{"compound": "Ga4AlN2As3", "space_group": "Cm", "method": "PBEsol", "density of states within about 0.4 eV of the Fermi level [states/eV per atom]": 0.120}
{"compound": "HgMg₃TeSe₃", "space_group": "R3m", "method": "PBEsol", "longitudinal speed of sound in a polycrystal [km/s]": 3.688, "transverse speed of sound in a polycrystal [km/s]": 1.724, "elastic Debye temperature [K]": 189.4}
{"compound": "Co₄RbKSe₄", "space_group": "Cmmm", "method": "AM05", "remark": "doubtful: it includes the strain energy of another functional's geometry", "formation energy [eV per atom]": -0.5}
{"compound": "Ag₂LaCa₂Ge₂", "space_group": "R3̄m", "method": "PBEsol", "elastic constant C33 [GPa]": 43.92, "elastic constant C44 [GPa]": 36.21, "Poisson's ratio (Hill average)": 0.206, "longitudinal speed of sound in a polycrystal [km/s]": 4.039, "transverse speed of sound in a polycrystal [km/s]": 2.458, "elastic Debye temperature [K]": 281.3}
{"compound": "MoO3-II", "space_group": "P21/m", "system": "Au substituting for Mo, 1 in 8", "expt.": "undoped MoO3 (orthorhombic alpha-MoO3, Pnma): band gap = 3.2 eV", "method": "HISS", "computed widest gap near the Fermi level [eV]": 2.558, "computed gap between filled and empty levels [eV]": 2.558, "net spin moment of the cell [μB]": 1, "largest spin moment on one atom [μB]": 0.912}
{"compound": "CuAg₂Co", "space_group": "P3m1", "method": "PBEsol+DMFT", "largest lasting moment of a d shell in the paramagnet [μB]": 1.657, "largest instantaneous moment of a d shell [μB]": 1.881}
{"compound": "Ge₂Bi₂S₅", "space_group": "P3̄m1", "system": "nanosheet, 1 layer", "method": "rVV10", "ionization potential [eV]": 6.1}
{"compound": "Rh₄LaSr₂Sb₃", "space_group": "C222", "system": "ruthenium dopant on a rhodium site (site 1 of 3), 1 in 12", "method": "PBEsol", "lattice constant a [Å]": 6.390, "lattice constant b [Å]": 6.413, "lattice constant c [Å]": 11.03, "mean distance from the doped site to its 4 nearest neighbours [Å]": 2.632, "change in volume per atom [%]": -0.250}
{"compound": "Mn₂PbO₆", "space_group": "P3̄1m", "system": "(112̄0) face, 7.4 Å film", "method": "PBEsol", "remark": "not the ground state", "work function [eV]": 6.0}
{"compound": "Li₈N₂Te", "space_group": "I4₁md", "system": "phosphorus dopant on a tellurium site, 1 in 4", "method": "optPBE-vdW", "substitution energy [eV]": 1.8}
{"compound": "Ir₃Mn", "space_group": "Pm3̄m", "system": "(111) face, 8.7 Å film", "method": "r2SCAN", "mean distance to the nearest neighbour [Å]": 2.656, "distance between the film's outermost nuclei [Å]": 6.755, "shortest distance between two atoms [Å]": 2.640}
{"compound": "Cd₂RaP₂", "space_group": "I4/mmm", "method": "mTASK", "hole mass (harmonic mean over directions) [m_e]": 0.282}
{"compound": "CoRuY₂Si₂", "space_group": "P4̄m2", "method": "HISS", "density of states within about 0.4 eV of the Fermi level [states/eV per atom]": 0.354}
{"compound": "Ga₂Cu₂ScY", "space_group": "P3̄m1", "method": "PET-MAD-S 1.6 (machine-learned potential)", "remark": "without LO-TO splitting", "highest zone-center phonon frequency [cm⁻¹]": 231}
{"compound": "ZnLaSbS", "space_group": "R3̄m", "system": "tellurium dopant on an antimony site, 1 in 8", "method": "MACE-MPA-0 (machine-learned potential)", "substitution energy [eV]": -0.6}
{"compound": "InScLuF₇", "space_group": "Immm", "method": "PBEsol", "onset of strong absorption (10 per μm) [eV]": 4.487, "reflectance at 589 nm [%]": 8.026, "refractive index at 589 nm": 1.791, "extinction coefficient at 589 nm": 0.000, "refractive index at 193 nm": 1.609, "extinction coefficient at 193 nm": 0.268}